Calculated properties

compound, measured, method, electronic DOS in a window of about ±0.2 eV centered on the Fermi energy [states/eV per atom], average electron speed at the Fermi level [10⁵ m/s], near-EF spin polarization [%], maximum site-projected spin moment [μB]
face-centered cubic cobalt, "Co (cubic close-packed (fcc), nanocrystalline, Fm-3m): ordered moment = 1.8 μB (film, 21.6 nm, for Co, 300 K, SQUID magnetometry)", PBE, 1.169, 3.758, -73.74, 1.741